Simulation summary

r2SCAN+U+rVV10 gives monoclinic Ca2CuP2O8 (C2/m) a density of 3.37 g/cm³ and an energy above competing phases of 13 meV/atom.
r2SCAN gives TlAc3O6 (R-3) a formation energy of -2.88 eV per atom.
r2SCAN predicts that tetragonal HgW4V2Ti (P4/nmm) has a bulk modulus of 190 GPa.
r2SCAN+rVV10 gives cubic IrSbTe (P213) a density of 11.04 g/cm³, an energy above competing phases of -99 meV/atom and a cohesive energy of 4.74 eV/atom. As measured, it has a density of 11.2 g/cm³ (pyrite type, 298 K, ordered, X-ray density).
r2SCAN predicts that trigonal Ti2HfPdS6 (P312) has a volume of 19.1 Å³ per atom.
r2SCAN+U+rVV10 predicts that orthorhombic FeNa2O4 (Cmcm) has a formation energy of -1.29 eV per atom. Measurements on FeNa2O4 (phase not stated) find a formation enthalpy of -251 kcal/mol.
the study of adsorption in HSE06 (starting from r2SCAN+rVV10's structures) predicts that the (10-1) surface of ReCl3 (P21/m) (slab: large) has an adsorption energy of CO by HSE06 of -0.23 eV.
HSEsol gives orthorhombic VGaO4 (Cmcm) a formation energy of -2.26 eV per atom.
r2SCAN+U+rVV10 gives trigonal HfCrMnO7 (P-3) an energy above competing phases of 48 meV/atom.
r2SCAN predicts that cubic AgY3F10 (Fm-3m) has a density of 4.96 g/cm³, an energy above competing phases of 36 meV/atom and a cohesive energy of 5.69 eV/atom.
HSE06 predicts that tetragonal VBa2RbO5 (I4/mcm) has a calculated least direct gap of 2.97 eV.
HSE06 predicts that cubic TaAlAgLaO6 (F-43m) has a magnetic moment of 0.00 μB per atom.
HSE06 predicts that monoclinic Cu16Se3S5 (P2) has a calculated band gap of 1.51 eV.
PBE0 gives monoclinic Mg3YSrLiN4 (Pc) a magnetic moment of 0.00 μB per atom.
r2SCAN predicts that monoclinic KNH2 (P21/m) has a formation energy of -0.42 eV per atom. In the lab, it shows a formation enthalpy of -28.3 kcal/mol (298 K).
r2SCAN predicts that the (01-17) surface of Ca8Sn2Te9 (P-3m1) has a surface energy of 0.39 J/m².
r2SCAN predicts that tetragonal NiMgLi8 (P4mm) has a density of 1.21 g/cm³, a cohesive energy of 1.89 eV/atom and a states at Fermi level of 0.435 per eV per atom.
r2SCAN gives cubic Rb2GeW3O12 (P4332) a shear modulus of 92 GPa and a Young's modulus of 226 GPa.
RPA, on RPBE's structures predicts that a tetragonal GaPt4Mn3(001) slab (I4/mmm) (sites: 1) has an adsorption energy of H in the RPA of -0.45 eV.
r2SCAN predicts that NbAs (P4/nmm) has a volume of 17.5 Å³ per atom. In the lab, NbAs (I41md) shows a volume of 17.39 Å³/atom (diffraction).
r2SCAN+D4 gives trigonal CdP2O6N2H6 (P-3) a calculated band gap of 4.75 eV.
a search for surface states (r2SCAN) predicts that α-GaPO4 (P3121) (face: (0 1 2), atoms: as cut) has a calculated part of the gap that surface states fill of 5.26 eV, a calculated reach of filled surface states into the gap of 2.50 eV and a calculated reach of empty surface states into the gap of 2.77 eV.
r2SCAN predicts that hexagonal PaGe (P63/mmc) has a largest atomic moment of 0.33 μB, a magnetisation of 0.00 T, a size of the spin polarisation at Fermi level of 0.00 % and a lead of parallel spins over the best other order of -11 meV per magnetic atom.
r2SCAN gives tetragonal AlMg2LiF8 (P-421m) a shear modulus of 49 GPa and a Young's modulus of 123 GPa.
r2SCAN+rVV10 gives monoclinic Cs9AsTe3 (P2/m) a density of 4.02 g/cm³, an energy above competing phases of 21 meV/atom and a cohesive energy of 2.35 eV/atom.
r2SCAN gives Ag5Ga6O12 (P21/m) a bulk modulus of 140 GPa.
r2SCAN+rVV10 predicts that orthorhombic Ta4AsSe (Pmma) has a volume of 18.2 Å³ per atom.
r2SCAN predicts that tetragonal Hf2N2Te (P42/nmc) has a volume of 19.1 Å³ per atom.
r2SCAN+rVV10 gives trigonal Mg16GeTe18 (P3) a volume of 33.6 Å³ per atom.
r2SCAN+rVV10 gives triclinic VInO4 (P-1) a bulk modulus of 64 GPa. Measurements on VInO4 (CrVO4-type, Cmcm) find a bulk modulus of 69 GPa.
r2SCAN+rVV10 gives orthorhombic NaSb2Te2 (Immm) a density of 5.66 g/cm³, a cohesive energy of 2.72 eV/atom and a states at Fermi level of 0.157 per eV per atom.
r2SCAN gives a rhombohedral Al3IrZr2(11-23) slab (R-3m) a work function of 4.04 eV.